Computed values

[r²SCAN] RhPt4Cu2 (R-3m, no. 166): E_f = -0.10 eV/atom
[r2SCAN, with faces that a learned potential relaxed and DFT didn't] HfTa3C4 (Pm-3m): nanoparticle formation energy ΔEf at a size of 5 nm, using slab models relaxed only with a machine-learned interatomic potential = -0.580 eV/atom
[r²SCAN] Zr4Tl2C3 (P-3m1, no. 164), (0001) surface: work function = 4.37 eV
[an estimate of Ce³⁺'s light (r2SCAN+U ΔSCF and a learned potential's force constants, scaled to measurement)] NaYSiO4 (sodium yttrium orthosilicate) (Pnma, no. 62): estimated Ce³⁺ 5d–4f photoluminescence (PL) energy = 3.10 eV
[HSE] zinc-blende CdTe (F-43m): calculated VBM–CBM gap = 1.57 eV; vs measured: band gap = 1.44 eV
[r²SCAN] Mg3Hf3Ni15Si7 (R3m): E_f = -0.61 eV/atom
[r²SCAN] Ni2Sb (P4/nmm, no. 129): mass density = 9.26 g/cc, cohesion energy = 4.07 eV/atom, electronic DOS g(EF) = 0.688 per eV per atom
[HSE] CrNb4V2SiO20 (P-4, no. 81): calculated VBM–CBM gap = 3.21 eV